Computed values

- Sn₂ZnO₃ [Cmm2, no. 35], at 9 GPa: SevenNet-l3i5+D3(BJ) (machine-learned potential) average volume per atom 13.1 Å^3/atom
- SrTiO3 [Amm2]: PBEsol+U (remark: doubtful) average volume per atom 12.0 Å^3/atom; vs expt.: SrTiO3 (Pm-3m): volume 11.91 Å³/atom (diffraction)
- Ba₂YCu₃O₈ [P4/mmm, no. 123], +0.75% biaxial strain in the (100) plane: DFT (PBEsol) average volume per atom 12.2 Å^3/atom
- SnGe₂SeTe₂ [P3m1, no. 156]: PET-OMat-S (machine-learned potential) average volume per atom 28.5 Å^3/atom
- Mn₃BiO₈ [R-3m, no. 166]: DFT (PBEsol) average volume per atom 12.8 Å^3/atom
- HgZn₃Te₄ [P3m1, no. 156], +3% biaxial strain in the (11-20) plane: DFT (PBE) average volume per atom 32.9 Å^3/atom
- alumina [Pna2₁, no. 33], +1% biaxial strain in the (001) plane: rigid-ion Morse (force field) average volume per atom 8.8 Å^3/atom; vs expt.: unstrained Al2O3 (Pna21): volume 9.03 Å³/atom (diffraction)
- HfZrS₄ [C2/m, no. 12]: rev-vdW-DF2 average volume per atom 22.2 Å^3/atom
- Lu₂ScInN₄ [I-4m2, no. 119], -2.25% biaxial strain in the (110) plane: DFT (PBEsol) average volume per atom 12.1 Å^3/atom
- RuCo2NiSi8 [R3m], at 2.5 GPa: r2SCAN meta-GGA average volume per atom 13.0 Å^3/atom
- SrCaCo₂O₄ [I4/mmm, no. 139], +0.75% biaxial strain in the (110) plane: DFT (PBE) average volume per atom 12.7 Å^3/atom
- HZO [P-4m2, no. 115]: DFT (PBE) average volume per atom 11.4 Å^3/atom